Cu2HgSiS4 in Pc
functional: CAM-B3LYP
calculated band gap Eg: 4.78 eV

Ni3Sb in Pm-3m
functional: OFR2
volume: 12.5 A^3/atom
experiment: Ni3Sb (Pmmn): volume 13.02 Å³/atom (diffraction)

L12 PtCo3
functional: EAM (force field)
G_VRH: 54.65 GPa
VRH-averaged elastic modulus E: 149.8 GPa
elastic stiffness coefficient c11: 229.1 GPa
elastic stiffness coefficient c12: 175.4 GPa
elastic stiffness coefficient c44: 87.62 GPa
νH: 0.371

orthorhombic Bi2SiO5 in Cmc2_1, -3% strain applied along the [100] axis
functional: r2SCAN meta-GGA
volume: 13.8 A^3/atom

Te4As3PCl4 in P3m1
functional: PBEsol+D3
ΔH_mix relative to TeAsCl (P3m1) and TePCl (P3m1): 1.637 meV per atom

Ir2ZnZr in I4/mmm
functional: DFT (PBEsol)
calculated band gap Eg: 0.00 eV

CoIrPt4 in C2/m
functional: MACE-MPA-0 (machine-learned potential)
highest Γ-point phonon frequency of the simulation cell: 187.8 1/cm
ΔH_mix relative to IrPt2 (Immm) and CoPt2 (Immm): -5.484 meV per atom

Hg2Cd2Se3Te in P-4m2
functional: MS1
volume: 30.6 A^3/atom

MoGeO2 in C2/m, -3% biaxial strain parallel to (010)
functional: HSE06 hybrid DFT
remark: without LO-TO splitting
maximum zone-center phonon frequency (no LO-TO splitting): 640 1/cm

Ti2Cr in Cmcm, at 4 GPa
functional: DFT (PBEsol)
volume: 14.2 A^3/atom

scheelite-type ZrSiO4, pressurized to 10 GPa
functional: LAK
volume: 9.7 A^3/atom
experiment: ZrSiO4 (I41/a) at ambient pressure: volume 9.81 Å³/atom (diffraction)

BiGaO3 in R3c
functional: DFT (PBEsol)
remark: without LO-TO splitting
maximum zone-center phonon frequency (no LO-TO splitting): 659 1/cm